* YAgOSe (space group P4/nmm): MS-PBEl atomic volume 18.4 Å3/atom
* ZrO$_{2}$ (space group C2/m, monoclinic), in the unit cell of TiO$_{2}$: DFT (r2SCAN) (remark: without LO-TO splitting) highest-frequency Γ mode without LO–TO splitting 1016 cm-1; vs expt.: unstrained ZrO2 (monoclinic, P21/c): highest zone-centre phonon 753 cm⁻¹ (powder, Raman spectroscopy)
* CuInSn (space group F-43m): PET-OMAD-S (machine-learned potential) (remark: without LO-TO splitting) highest-frequency Γ mode without LO–TO splitting 143 cm-1
* Pt$_{3}$Pd$_{2}$Cu (space group P$\bar{3}$m1, trigonal): DFT (r2SCAN) electrical resistivity at 300 K 11.1 μΩ·cm
* YInS$_{3}$ (space group Pnma, orthorhombic): mBEEF formation enthalpy -1.44 eV atom⁻¹
* Ba4Ge3O10 (space group I4/mmm), -0.75% uniaxial strain along [110]: DFT (r2SCAN) strain energy E$_{s}$ 0.609 meV atom⁻¹, axial stress under uniaxial loading (tensile positive) -1.985 GPa
* Hf$_{4}$TaNbC$_{6}$ (space group C2/m, monoclinic): PET-OMat-S (machine-learned potential) formation enthalpy -0.90 eV atom⁻¹
* GaAlAsSb (space group R3m, rhombohedral): PET-OMat-S (machine-learned potential) single-crystal elastic constant C44 28.58 GPa, Voigt-Reuss-Hill Poisson ratio ν$_{VRH}$ 0.253, hardness (Vickers, empirical estimate) 4.724 GPa, longitudinal sound speed in the polycrystalline material 4.569 km s⁻¹, polycrystalline transverse sound velocity 2.627 km s⁻¹, θ$_{D}$ from the mean sound velocity 290.0 K
* Rb$_{2}$Ag$_{2}$TiSe$_{4}$ (space group C222, orthorhombic): PET-MAD-S 1.6 (machine-learned potential) formation enthalpy -1.09 eV atom⁻¹
* CaWO$_{4}$ (space group I4$_{1}$/a, tetragonal): DFT (PBEsol) compression modulus 82 GPa; vs expt.: bulk modulus 78 GPa
* NaCuHgSnSSe$_{3}$ (space group P1, triclinic): DFT (PBEsol) atomic volume 26.0 Å3/atom
* HgZn3STe3 (space group R3m): hybrid DFT (HSE06) calculated minimum vertical band gap 0.580 eV, reciprocal of the direction-averaged inverse hole effective mass 0.211 m_0
* CaLaPd$_{2}$Sb$_{2}$ (space group P$\bar{3}$m1, trigonal): hybrid DFT (HSE06) formation enthalpy -1.22 eV atom⁻¹
* Zr$_{6}$CuGa (space group Pm$\bar{3}$, cubic): WC calculated energy band gap 0.00 eV
* HfPtGe$_{2}$ (space group P4/nmm, tetragonal), in the unit cell of HfCoGe$_{2}$: hybrid DFT (HSE06) calculated energy band gap 0.00 eV
* HfZrRh$_{2}$P$_{2}$ (space group R3m, rhombohedral): hybrid DFT (HSE06) calculated energy band gap 1.80 eV
* Ba$_{3}$Sr$_{4}$O$_{7}$ (space group Immm, orthorhombic): PBEsol0+SOC calculated energy band gap 4.41 eV
* SnZnSe$_{2}$ (space group R3m, rhombohedral): DFT-LDA formation enthalpy -0.39 eV atom⁻¹
* Mg$_{3}$ZnS$_{2}$SeTe (space group Pm, monoclinic): vdW-DF3-opt1 formation enthalpy -1.17 eV atom⁻¹
* B$_{7}$P$_{2}$Bi$_{3}$Sb$_{2}$ (space group R3m, rhombohedral): hybrid DFT (HSE06) calculated minimum vertical band gap 0.810 eV
* TaW$_{2}$Mo$_{2}$C$_{5}$ (space group P3m1, trigonal): HISS calculated energy band gap 0.00 eV
* TeO$_{3}$ (space group Pnna, orthorhombic): DFT (r2SCAN) calculated minimum vertical band gap 2.200 eV
* Li$_{2}$CoSnS$_{4}$ (space group I$\bar{4}$2m, tetragonal): DFT (PBEsol) net magnetization 0.38 μB/atom
* LiLaScCd (space group F$\bar{4}$3m, cubic): hybrid DFT (HSE06) formation enthalpy -0.12 eV atom⁻¹